Computed values

Task: estimate the DFT-LDA result for wurtzite Si₀.₅Ge₀.₅.
Answer: bulk modulus K 86 GPa

Task: estimate the GGA-PBEsol result for iron diantimonide in Pnnm.
Answer: volume 19 Å3/atom
Experiment gives it a volume of 20.32 Å³/atom (diffraction).